monoclinic Al₄PtTi₃ [Pm, #6] | GGA-PBEsol | heat of formation -0.51 eV per atom
orthorhombic MoTaW₂ [Pmmm, #47] | GGA-PBEsol | transverse elastic wave velocity in the polycrystal 2.788 km/s | Debye temperature from elastic constants 368.1 K
Ta2O5 [Cmmm], started as Cmmm | GGA-PBE | calculated band gap 2.15 eV; vs expt.: Ta2O5 (phase not stated): band gap = 3.9 eV
trigonal Ge₂LaSbTe₅ [P3m1, #156] | GGA-PBE (remark: doubtful: it includes the strain energy of another functional's geometry) | heat of formation -0.46 eV per atom
tetragonal AlGaLi₂Te₄ [I4̄, #82] | PET-MAD-S 1.6 (machine-learned potential) | lowest optical-branch frequency at the BZ center (negative for an imaginary mode) 49.36 1/cm
tetragonal zirconium titanate [I4̄m2, #119], -1.6% isotropic strain within the (001) plane | GGA-PBEsol | strain energy 5.619 meV per atom | ⟨σ_∥⟩ (tension positive) -4.234 GPa
rhombohedral AlO₃Ti [R32, #155] | GGA-PBEsol | volume per atom 9.4 Å^3/atom
trigonal Ga₂SeTe [P3m1, #156] | HSE06@PBE | calculated band gap 0.62 eV; vs expt.: GaTe0.5Se0.5 (alloy, monoclinic, C2/m): band gap = 1.8 eV (nanostructure, photoluminescence)
monoclinic MoW₃ [C2/m, #12], Immm-ordered | EAM (force field) | volume per atom 15.9 Å^3/atom
cubic tantalum [Pm3̄n, #223] | GGA-PBE | theoretical density 16.05 g/cc | mean nearest-neighbour (NN) spacing 2.734 Å | unit-cell parameter a 5.311 Å | minimum nearest-neighbour distance for Ta 2.656 Å; vs expt.: a = 5.281 Å (A15 (beta-W type), 85 K, powder X-ray diffraction); Ta (cubic, Im-3m): density = 16.6 g/cm³
hexagonal InLa₂ [P6₃/mmc, #194] | DFT-LDA | N(E) within ~0.2 eV of E_F 1.611 states/eV per atom
orthorhombic Al₂B₃N₆Sc [Amm2, #38], at the lattice parameters of GaAl₂B₃N₆ | PBE+D3(BJ) | mean nearest-neighbour (NN) spacing 1.569 Å | avg. NN distance at the Sc site (3 neighbors) 1.850 Å
monoclinic C₅Ge₉Si₂ [Pm, #6] | vdW-DF-cx | calculated band gap 0.00 eV
rhombohedral ClHNa₂ [R3̄m, #166], -0.5% isotropic strain within the (101̄0) plane | GGA-PBE (remark: without LO-TO splitting) | ω_max(Γ) 655 1/cm
Cr3Si-type trimolybdenum silicide | SevenNet-l3i5 (machine-learned potential) | G_H 75.39 GPa | Hill Young's modulus E_H 206.6 GPa | elastic modulus C11 385.2 GPa | elastic modulus C12 205.3 GPa | elastic modulus C44 66.98 GPa | polycrystalline Poisson's ratio ν (Hill average) 0.370; vs expt.: Young's modulus = 295 GPa (A15), C11 = 505 GPa (single crystal, nanoindentation), C44 = 130 GPa (single crystal, nanoindentation)
orthorhombic BiGaIn₂Sb₂ [Imm2, #44], uniaxially strained by -3% along [001] | DFT-LDA | volume per atom 32.8 Å^3/atom